With optB86b-vdW, we obtain for Nb1 Ru2 (#227) a volume of 15.4 Å³/atom.

With GGA-PBEsol, we obtain for Pd5 Ta1 (#65) a volume of 14.9 Å³/atom.

Calculations on LiCu3 (Pmm2) with GGA-PBEsol yield a volume of 11.5 Å³/atom.

Calculations on Ge2 Pt2 S1 Te1 (#4) (at p = 10 GPa) with vdW-DF3-opt2 yield a volume of 17.8 Å³/atom.

With PET-OMat-S (machine-learned potential), we obtain for NiAg4Al5 (P4/mmm) a volume of 15.8 Å³/atom.

Calculations on Au1 Cu1 Ir1 Ti1 (#47) with r²SCAN yield a volume of 14.5 Å³/atom.

With MS2, we obtain for Nb1 O1 (#221) (+0.5% [111] uniaxial strain) a volume of 12.4 Å³/atom. Experimentally, unstrained Nb1 O1 (Pm-3m) has a volume of 12.44 Å³/atom (diffraction).

With GGA-PBEsol, we obtain for Au5 Ge1 (#12) a volume of 17.2 Å³/atom.

With GGA-PBEsol, we obtain for Ba1 S3 (#41) a volume of 27.0 Å³/atom. Experimentally, Ba1 S3 (P21212) has a volume of 24.16 Å³/atom (diffraction).

Calculations on Ba2Br5 (Ibam) (-2.25% biaxial strain in the (001) plane) with r²SCAN yield a volume of 32.0 Å³/atom.

Calculations on Y2O2Te (I4/mmm) with HSE yield a volume of 19.0 Å³/atom.

Calculations on Au1 Ca2 O6 Sc1 (#225) with GGA-PBEsol yield a volume of 12.3 Å³/atom.

With HSE, we obtain for Al4 As1 Bi2 Sb1 (#82) a volume of 28.8 Å³/atom.

Calculations on Co2FeZn (P4/mmm) with HSE (remark: doubtful: it relaxed to a cell whose proportions differ from the given one's by over 8%) yield a volume of 12.4 Å³/atom.

Calculations on KNbS3 (Amm2) with LDA yield a volume of 22.1 Å³/atom.

With LDA, we obtain for Ba1 Ge3 Pd1 (#107) a volume of 20.7 Å³/atom.

Calculations on C1 Ge1 Ti2 (#160) with r2SCAN-L yield a volume of 13.4 Å³/atom.

Calculations on As2 B3 In2 Sb3 (#160) with GGA-PBEsol yield a volume of 21.2 Å³/atom.

With r2SCAN+SOC, we obtain for Te4 V3 (#176) a volume of 23.5 Å³/atom. Measurements on Te4 V3 (C2/m) find a volume of 22.29 Å³/atom (diffraction).

Calculations on NbV2Pd3 (P4/mmm) with MACE-MPA-0 (machine-learned potential) yield a volume of 14.9 Å³/atom.

With SevenNet-l3i5 (machine-learned potential), we obtain for SrAgCuSi2 (I-4m2) a volume of 19.1 Å³/atom.

Calculations on Co1 Hf1 Ni1 Sc1 (#38) with GGA-PBEsol yield a volume of 15.5 Å³/atom.

Calculations on EuGe2-type CaSi₂ with GGA-PBEsol yield a volume of 20.9 Å³/atom. In experiments on CaSi2 (P-3m1), the volume is 22.25 Å³/atom (diffraction).

Calculations on V4NbC4 (I4/m) with SG4 yield a volume of 10.1 Å³/atom.

Calculations on C1 Si3 (#8) with r²SCAN yield a volume of 14.5 Å³/atom.

With rev-vdW-DF2, we obtain for Au2 In1 Sb1 (#6) (+0.75% [010] uniaxial strain) a volume of 22.6 Å³/atom.

With PET-OMAD-S+D3(BJ) (machine-learned potential), we obtain for Al2 Ga1 In3 P6 (#115) a volume of 22.1 Å³/atom.

Calculations on Ag3 Zr1 (#194) with r2SCAN+SOC yield a volume of 18.6 Å³/atom.

Calculations on Ge1 Mn4 Sn3 Sr4 (#107) with HSEsol (remark: not the ground state; doubtful) yield a volume of 27.3 Å³/atom.

Calculations on Ta2CO (P4/mmm) with r2SCAN-L yield a volume of 11.2 Å³/atom.

With HSE, we obtain for Ce3 O1 Y1 (#221) (at p = 0.5 GPa) a volume of 23.8 Å³/atom.

With rev-vdW-DF2, we obtain for 3R-TaS2 (R3m) (-2% biaxial strain in the (0001) plane) a volume of 18.5 Å³/atom. Measurements on unstrained TaS2 (Fmm2) find a volume of 35.06 Å³/atom (diffraction).